Calculated properties

formula	symmetry	case	method	remark	result	experimental value
AsGaInSb	P3m1, trigonal	-	SevenNet-l3i5 (machine-learned potential)	-	elastic modulus C44 17.65 GPa	-
ScAl3O6	R3	-	SevenNet-l3i5 (machine-learned potential)	-	elastic modulus C44 107.6 GPa; Hill-averaged Poisson ratio 0.273; longitudinal sound velocity v_l (polycrystalline) 9.584 km/s; transverse sound velocity v_t of the polycrystalline aggregate 5.352 km/s; Debye temperature from elastic wave velocities 838.7 K	-
W4Nb	R-3m	-	PET-OMAD-S (machine-learned potential)	-	elastic modulus C44 103.8 GPa; Hill-averaged Poisson ratio 0.328; longitudinal sound velocity v_l (polycrystalline) 4.844 km/s; transverse sound velocity v_t of the polycrystalline aggregate 2.453 km/s; Debye temperature from elastic wave velocities 324.7 K	-
CaMgP₄Zr₂	P4/mmm, tetragonal	-	MACE-MPA-0 (machine-learned potential)	-	elastic modulus C44 38.18 GPa; Hill-averaged Poisson ratio 0.251; longitudinal sound velocity v_l (polycrystalline) 6.449 km/s; transverse sound velocity v_t of the polycrystalline aggregate 3.718 km/s; Debye temperature from elastic wave velocities 455.4 K	-
GeSiSn₂	P4̄m2, tetragonal	-	PBEsol	-	elastic modulus C44 42.79 GPa; Hill-averaged Poisson ratio 0.248; calculated Vickers hardness (empirical relation) 5.163 GPa; longitudinal sound velocity v_l (polycrystalline) 4.491 km/s; transverse sound velocity v_t of the polycrystalline aggregate 2.599 km/s; Debye temperature from elastic wave velocities 283.7 K	-
Mg5Se4Te	I-4m2	-	PET-OMAD-S (machine-learned potential)	-	elastic modulus C44 17.69 GPa; Hill-averaged Poisson ratio 0.366; longitudinal sound velocity v_l (polycrystalline) 4.203 km/s; transverse sound velocity v_t of the polycrystalline aggregate 1.932 km/s; Debye temperature from elastic wave velocities 214.8 K	-
B₅InN₆	P6̄2m, hexagonal	-	PET-OMat-S+D3(BJ) (machine-learned potential)	-	elastic modulus C44 12.00 GPa; Hill-averaged Poisson ratio 0.267	-
IrO₆Sr₂Ti	P4/mmm, tetragonal	-	MACE-MPA-0 (machine-learned potential)	-	elastic modulus C44 67.25 GPa; Hill-averaged Poisson ratio 0.310; longitudinal sound velocity v_l (polycrystalline) 6.315 km/s; transverse sound velocity v_t of the polycrystalline aggregate 3.313 km/s; Debye temperature from elastic wave velocities 475.1 K	-
CoFe₂Ni	P6̄m2, hexagonal	-	MEAM (force field)	-	elastic modulus C44 59.45 GPa; Hill-averaged Poisson ratio 0.339; longitudinal sound velocity v_l (polycrystalline) 5.873 km/s; transverse sound velocity v_t of the polycrystalline aggregate 2.902 km/s; Debye temperature from elastic wave velocities 430.6 K	-
AgF₅Li₄	R3̄m, rhombohedral	-	PET-MAD-S 1.6 (machine-learned potential)	-	elastic modulus C44 2.34 GPa	-
AgCuAl4	P4/mmm	-	MACE-MPA-0 (machine-learned potential)	-	elastic modulus C44 27.06 GPa	-
Fe₃Ni₂Rh	P3m1, trigonal	-	PET-OMat-S (machine-learned potential)	-	elastic modulus C44 46.91 GPa	-
Ag₃AuIn₂	P6̄m2, hexagonal	-	MACE-MPA-0 (machine-learned potential)	-	elastic modulus C44 4.71 GPa	-
Cd₂HgSeTe₂	I4̄m2, tetragonal	-	PBEsol+D3	-	elastic modulus C44 18.13 GPa; Hill-averaged Poisson ratio 0.386; longitudinal sound velocity v_l (polycrystalline) 3.213 km/s; transverse sound velocity v_t of the polycrystalline aggregate 1.387 km/s; Debye temperature from elastic wave velocities 147.1 K	-
L12 Ag₃Au	Pm3̄m, cubic	-	PBE	-	elastic modulus C44 44.16 GPa; Hill-averaged Poisson ratio 0.370; longitudinal sound velocity v_l (polycrystalline) 3.460 km/s; transverse sound velocity v_t of the polycrystalline aggregate 1.571 km/s; Debye temperature from elastic wave velocities 202.2 K	-
C₂CoMnO₆	R3̄, rhombohedral	-	PET-OMat-S (machine-learned potential)	not the ground state	elastic modulus C44 42.31 GPa	-
CdZn3SeTe3	P4/mmm	-	PET-OMat-S (machine-learned potential)	-	elastic modulus C44 22.93 GPa	-
Hf₂MgO₆Zn	R3, rhombohedral	-	MACE-MPA-0+D3(BJ) (machine-learned potential)	-	elastic modulus C44 47.58 GPa; Hill-averaged Poisson ratio 0.332; longitudinal sound velocity v_l (polycrystalline) 5.487 km/s; transverse sound velocity v_t of the polycrystalline aggregate 2.753 km/s; Debye temperature from elastic wave velocities 406.1 K	-
GaIn₂P₃	P3m1, trigonal	-	PET-MAD-S 1.6 (machine-learned potential)	-	elastic modulus C44 31.85 GPa; Hill-averaged Poisson ratio 0.278; calculated Vickers hardness (empirical relation) 5.366 GPa; longitudinal sound velocity v_l (polycrystalline) 5.042 km/s; transverse sound velocity v_t of the polycrystalline aggregate 2.796 km/s; Debye temperature from elastic wave velocities 322.0 K	-
MoNi	P4/mmm, tetragonal	-	PET-OMat-S (machine-learned potential)	-	elastic modulus C44 147.7 GPa; Hill-averaged Poisson ratio 0.327; longitudinal sound velocity v_l (polycrystalline) 5.964 km/s; transverse sound velocity v_t of the polycrystalline aggregate 3.022 km/s; Debye temperature from elastic wave velocities 427.6 K	-
HfO₂	P4₂/nmc, tetragonal	-	PET-MAD-S 1.6+D3(BJ) (machine-learned potential)	-	elastic modulus C44 21.78 GPa; Hill-averaged Poisson ratio 0.345	HfO2 (phase not stated): Poisson's ratio = 0.2
CKPTi₂	P4mm, tetragonal	-	MACE-MPA-0 (machine-learned potential)	-	elastic modulus C44 9.29 GPa	-
As₂GaIn	P4̄m2, tetragonal	on the lattice of InGaSb2	PBEsol	doubtful	elastic modulus C44 26.44 GPa; Hill-averaged Poisson ratio 0.037; longitudinal sound velocity v_l (polycrystalline) 3.315 km/s; transverse sound velocity v_t of the polycrystalline aggregate 2.298 km/s; Debye temperature from elastic wave velocities 235.5 K	-
α-GeTe	R3m	-	MACE-MPA-0 (machine-learned potential)	-	elastic modulus C44 13.78 GPa; Hill-averaged Poisson ratio 0.292; longitudinal sound velocity v_l (polycrystalline) 2.957 km/s; transverse sound velocity v_t of the polycrystalline aggregate 1.602 km/s; Debye temperature from elastic wave velocities 174.1 K	Poisson's ratio = 0.25 (rhombohedral, ceramic, 300 K, derived from ultrasonic sound velocities), longitudinal speed of sound = 3.3 km/s (polycrystal, resonant ultrasound spectroscopy), transverse speed of sound = 1.8 km/s (polycrystal, resonant ultrasound spectroscopy), Debye temperature = 166 K (calorimetric, from liquid-helium-range heat capacity)
AlN₃Sc₂	P3̄m1, trigonal	-	SevenNet-l3i5 (machine-learned potential)	-	elastic modulus C44 104.1 GPa; Hill-averaged Poisson ratio 0.281; longitudinal sound velocity v_l (polycrystalline) 9.031 km/s; transverse sound velocity v_t of the polycrystalline aggregate 4.980 km/s; Debye temperature from elastic wave velocities 755.7 K	-
bcc Ta	-	-	AM05	-	elastic modulus C44 81.22 GPa; Hill-averaged Poisson ratio 0.343; longitudinal sound velocity v_l (polycrystalline) 4.277 km/s; transverse sound velocity v_t of the polycrystalline aggregate 2.090 km/s; Debye temperature from elastic wave velocities 268.4 K	C44 = 82 GPa (single crystal, 300 K), Poisson's ratio = 0.342 (fiber), longitudinal speed of sound = 4.1 km/s (polycrystal, 293 K), transverse speed of sound = 2 km/s (293 K), Debye temperature = 231 K (calorimetric)
HPSr₂	P4/mmm, tetragonal	on the lattice of Sr2AsH	PBE	doubtful: differences from other cells or methods may come from unequal k-meshes, smearings or other settings	elastic modulus C44 10.29 GPa; Hill-averaged Poisson ratio 0.210; longitudinal sound velocity v_l (polycrystalline) 4.301 km/s; transverse sound velocity v_t of the polycrystalline aggregate 2.605 km/s; Debye temperature from elastic wave velocities 286.7 K	-
AlC₂NbTi₂	P3m1, trigonal	-	SevenNet-0 (machine-learned potential)	-	elastic modulus C44 68.73 GPa	-
C₂N₂Nb₃Ta	R3̄m, rhombohedral	-	MACE-MPA-0 (machine-learned potential)	-	elastic modulus C44 170.0 GPa; Hill-averaged Poisson ratio 0.349; longitudinal sound velocity v_l (polycrystalline) 7.185 km/s; transverse sound velocity v_t of the polycrystalline aggregate 3.458 km/s; Debye temperature from elastic wave velocities 518.1 K	-
Cd₄HgMg₂Se₇	R3m, rhombohedral	-	PET-MAD-S 1.6 (machine-learned potential)	-	elastic modulus C44 13.99 GPa; Hill-averaged Poisson ratio 0.353; longitudinal sound velocity v_l (polycrystalline) 3.626 km/s; transverse sound velocity v_t of the polycrystalline aggregate 1.727 km/s; Debye temperature from elastic wave velocities 189.9 K	-
GeSi9	I-4	-	PET-OMat-S (machine-learned potential)	-	elastic modulus C44 70.95 GPa; Hill-averaged Poisson ratio 0.216; calculated Vickers hardness (empirical relation) 8.926 GPa; longitudinal sound velocity v_l (polycrystalline) 7.909 km/s; transverse sound velocity v_t of the polycrystalline aggregate 4.758 km/s; Debye temperature from elastic wave velocities 570.7 K	-
cinnabar (HgS)	P3221	-	rev-vdW-DF2	-	elastic modulus C44 18.37 GPa; Hill-averaged Poisson ratio 0.249	C44 = 21.4 GPa (α (cinnabar), single crystal, constant electric field)